First-principles data

With DFT-r2SCAN, we obtain for Hf3Ge2SiN8 (R3m) (remark: doubtful: the gap is so narrow that the bands may be crossed or inverted) a calculated energy band gap of 0.14 eV.
With r2SCAN+D3(BJ)-ATM+SOC, we obtain for C4H5I3O3 (P-1) (P = 6 GPa) a calculated energy band gap of 1.63 eV.
With HSE06+D3(BJ), we obtain for ordered CrS1.5Se0.5 (P3m1) (under biaxial strain of +0.5% in the (0001) plane) a calculated energy band gap of 0.56 eV.
With r2SCAN+SOC, we obtain for Ba2NiAg3Si2 (P3m1) (at 2 GPa) a calculated energy band gap of 0.00 eV.
Calculations on BaAg2HfSe4 (I222) with DFT (LDA) yield a calculated energy band gap of 0.56 eV.
With DFT-HSE06, we obtain for Gd2Ni8AlGe (Immm) a calculated energy band gap of 0.00 eV.
Calculations on ordered Si0.5Sn0.5 (I-4) (under biaxial strain of -0.8% in the (001) plane) with M05-2X (remark: doubtful: the step to a band edge, which was taken from another method's bands, may not hold here) yield a calculated energy band gap of 2.63 eV.
Calculations on HfPd8 (I4/mmm) (+3% uniaxial deformation along [001]) with DFT-PBEsol yield a calculated energy band gap of 0.00 eV.
Calculations on BaAsTe2F (C2/m) (on the lattice of BaSbTe2F) with HSE06+D3(BJ) yield a calculated energy band gap of 0.47 eV.
With r2SCAN+rVV10, we obtain for PdSe2 (P21/c) (under biaxial strain of -2% in the (010) plane) a calculated energy band gap of 0.41 eV. In experiments on unstrained PdSe2 (layered pentagonal, Pbca), the band gap is 0.5 eV (optical transmission and reflection).
With DFT-HSE06, we obtain for Cr3NbHf2N6 (P3m1) (P = 7.5 GPa) a calculated energy band gap of 0.00 eV.
With HSE12, we obtain for AuPd2CuSn2 (P3m1) (+1% uniaxial strain along [1-100], other dimensions held) a calculated energy band gap of 0.00 eV.
With TM, we obtain for Ta2FeIr3 (Cmmm) a calculated energy band gap of 0.00 eV.
With PBEsol+DMFT, we obtain for BaLaNiBiO6 (Cm) a calculated energy band gap of 0.00 eV.
With EV93, we obtain for Ta2S5 (C2/c) a calculated energy band gap of 0.67 eV.
Calculations on Cu3IrCd8 (Pm-3m) with DFT-HSE06 yield a calculated energy band gap of 0.00 eV.
Calculations on Ag9Cu (C2/m) (-1% uniaxial deformation along [001]) with DFT-PBEsol yield a calculated energy band gap of 0.00 eV.
Calculations on ZnWN2 (P63/mmc) with DSH+SOC yield a calculated energy band gap of 0.85 eV.
With mBEEF, we obtain for WMo4Si3 (I4/mcm) a calculated energy band gap of 0.00 eV.
Calculations on rhombohedral graphite (C) (R-3m) with non-SCC DFTB+LJ (tight binding) yield a calculated energy band gap of 0.00 eV. In experiments on C (diamond, Fd-3m), the band gap is 5.33 eV (298 K).
Calculations on Cd2Nb2O7 (C2/m) with DFT-PBEsol yield a calculated energy band gap of 3.18 eV.
With DFT-HSE06, we obtain for Fe6In2SnPb3 (Imm2) (at 3 GPa) (remark: not the ground state) a calculated energy band gap of 0.00 eV.
Calculations on ordered K2Cd0.5Zn0.5Sn (C2/m) (C2/m-ordered, unlike-pair fraction 100%) with PBE0 yield a calculated energy band gap of 1.02 eV.
Calculations on Co4Pt5Cu (P4/mmm) (+2% biaxial strain in the (001) plane) with DFT-HSE06 yield a calculated energy band gap of 0.00 eV.
Calculations on Zr3NbAl2C2 (P-3m1) (P-3m1-ordered, unlike-pair fraction 17%) with PBEsol+SOC yield a calculated energy band gap of 0.00 eV.
With HSE06+D3, we obtain for C10H14O4Pt (P-1) (under biaxial strain of -1.6% in the (001) plane) a calculated energy band gap of 3.55 eV.
With DD-RSH-CAM, we obtain for RbLiZnTe2 (I-4m2) a calculated energy band gap of 2.95 eV.
With HSE03, we obtain for TaPtS4 (P2/m) (at 0.5 GPa) a calculated energy band gap of 0.00 eV.
Calculations on ZrSn2S4Se2 (Cm) (under uniaxial strain of +2.4% in the [010] direction, other dimensions fixed) with r2SCAN+D3(BJ) yield a calculated energy band gap of 0.82 eV.
Calculations on HfPd2In (P4/mmm) (under biaxial strain of +0.8% in the (001) plane) with HSEsol+SOC yield a calculated energy band gap of 0.00 eV. Measurements on unstrained HfPd2In (Heusler, Fm-3m) find a band gap of 0 eV (a metal, no gap).
With SOGGA, we obtain for Y2In4O9 (Cm) a calculated energy band gap of 1.51 eV.
Calculations on KLiMg3O4 (Cm) with GW (G0W0 from r2SCAN) yield a calculated energy band gap of 5.93 eV.